First-principles data

Sn₂ZrSSe₅ (P3m1), aluminum dopant on a tin site (Al_Sn) (site 2 of 2), 1 out of 8; PBE+D3(BJ); unit cell dimension a 3.763 Å; unit cell dimension c 17.86 Å; average bond length at the dopant site (6 nearest neighbors) 2.591 Å; per-atom volume change ΔV/V_0 -2.311 %
SnSi₅ (Imm2), (010) surface, 11.9 Å thick hydrogen-passivated film; PBEsol; electron affinity χ 3.76 eV
SiGe7 (P-43m); SevenNet-0 (machine-learned potential); V/N 23.2 Å³ per atom
Fe2O3 (R-3c); LDA; DOS within ~0.4 eV of E_F 0.793 states/eV per atom; spin polarization near the Fermi level -70.76 %; largest on-site spin moment 0.926 μ_B; vs experimental value: Fe2O3 (hematite, R-3c): ordered moment = 4.9 μB (for Fe, bulk)
TiMnB (Fmmm); revTPSS; DOS within ~0.4 eV of E_F 0.812 states/eV per atom
FeNi2 (I4/mmm), Co substituting for Fe, 20% Co; PBE; DOS within ~0.4 eV of E_F 0.941 states/eV per atom; spin polarization near the Fermi level -52.78 %; total magnetization of the cell 18.35 μ_B; largest on-site spin moment 2.682 μ_B
Sb₄Se₃Te₃ (Pm), two-dimensional (2D) nanosheet, 2L; PBE+D3(BJ) (remark: doubtful); ionization potential 4.66 eV
RuLuB₄ (Pbam); PBE; DOS within ~0.4 eV of E_F 0.210 states/eV per atom
BaTe, thin film exposing the (110) face, with a thickness of about 10 Å; PW91; electron affinity χ 2.53 eV
SnPbZrTiO6 (Pmm2); SevenNet-0 (machine-learned potential); highest phonon frequency at q = 0 for the cell used in the calculation 762.0 cm^-1
NbTaSb₂ (Imm2), (100) surface, thickness t = 9.2 Å; MS2 (remark: doubtful: it includes the strain energy of another functional's geometry); surface energy γ 2.02 J/m^2
4H-SiC (P63mc), P substituting for Si (site 1 of 2), 1 in 16; r2SCAN+D3(BJ); theoretical widest gap in the density of states around E_F 2.404 eV; theoretical highest occupied to lowest unoccupied eigenvalue gap 0.000 eV; vs experimental value: undoped SiC (4H, P63mc): band gap = 3.3 eV (indirect)
demicheleite-(Br) (BiSBr), neutral vacant sulfur site (Vac_S), calculated in a cell of 24 atoms; r2SCAN+D3(BJ); theoretical widest gap in the density of states around E_F 1.819 eV; theoretical highest occupied to lowest unoccupied eigenvalue gap 1.819 eV; vs experimental value: undoped BiSBr (Pnma): optical gap = 1.96 eV (optical absorption)
PbBr₂ (R3̄m), two-dimensional (2D) nanosheet, 2L; HSE06; theoretical bandgap energy 3.57 eV; vs experimental value: bulk PbBr2 (Pnma): optical gap = 3.97 eV (8 K, polarized reflectance)
CuTe, neutral vacant copper site (Vac_Cu) in a sheet, calculated in a cell of 32 atoms; PBE; DOS within ~0.4 eV of E_F 0.429 states/eV per atom
PtLi₂H₄ (I4/mmm), indium dopant on a platinum site (In_Pt), 1 out of 4; PBE; theoretical widest gap in the density of states around E_F 1.697 eV; theoretical highest occupied to lowest unoccupied eigenvalue gap 0.000 eV
Ru₂YSi₂ (I4/mmm), (100) surface, thickness t = 4.1 Å; PBE; DOS within ~0.2 eV of E_F 0.982 states/eV per atom
Sc₂CSe (R3̄m), (112̄0) surface, thickness t = 5.3 Å; PBEsol; DOS within ~0.2 eV of E_F 0.409 states/eV per atom
zinc-blende InP (F4̄3m), (110) surface, thickness t = 4.2 Å; PBEsol; theoretical bandgap energy 1.72 eV; vs experimental value: bulk InP (F-43m): band gap = 1.35 eV (300 K)
WHfS2Se2 (P3m1), neutral Se vacancy (next to 3 Hf), 24-atom cell, from the pure elements; MACE-MPA-0 (machine-learned potential) (remark: doubtful: it includes the strain energy of another functional's geometry); E_f 2.00 eV
Ti₃Se₄ (P6₃/m), (0001) surface, thickness t = 7.1 Å; PBE; surface energy γ 0.73 J/m^2
ZrTiCN (P4/mmm), (110) surface, thickness t = 4.5 Å; r2SCAN; surface energy γ 1.48 J/m^2
Cd2ZnS2Se (P3m1), (11-20) surface, 8.3 Å film; PBE; electron affinity χ 4.25 eV
alpha-Ta, (111) surface, thickness t = 10.4 Å; PBEsol; work function Φ 3.93 eV; vs experimental value: work function = 4 eV (single crystal, (111) face, linear temperature fit extrapolated to 0 K, thermionic emission)
CoCuSn2 (P-3m1), (11-20) surface, 7.9 Å film; MACE-MPA-0 (machine-learned potential); surface energy γ 1.00 J/m^2
NiSi₃P₄ (I4̄2m), neutral vacant silicon site (Vac_Si) (site 1 of 2), 32-atom host supercell, chemical potentials taken from the elemental phases; PBEsol; E_f 2.30 eV
WIn₅AlO₁₂ (P1); PBE0 (remark: doubtful: it includes the strain energy of another functional's geometry); mixing enthalpy with respect to R3̄ Al₆WO₁₂ and R3̄ In₆WO₁₂ 15.44 meV/atom
trirutile-type Ta₂MgO₆, (001) surface, thickness t = 13.8 Å; PBEsol; electron affinity χ 4.81 eV
TiIrSi (Pnma), neutral Si-on-Ir antisite, 24-atom cell, from the pure elements; PBE (remark: doubtful: it includes the strain energy of another functional's geometry); E_f 1.70 eV
HfZrC2 (P4/mmm), (110) surface, 11.6 Å film; PBEsol; DOS within ~0.2 eV of E_F 0.174 states/eV per atom
SiSn (P1), aluminum dopant on a silicon site (Al_Si) (site 4 of 4), 1 out of 16; r2SCAN; energy of substitution -0.11 eV
GaIn₂Se₃ (P1); r2SCAN; harmonic mean of the directional hole effective masses 0.253 m0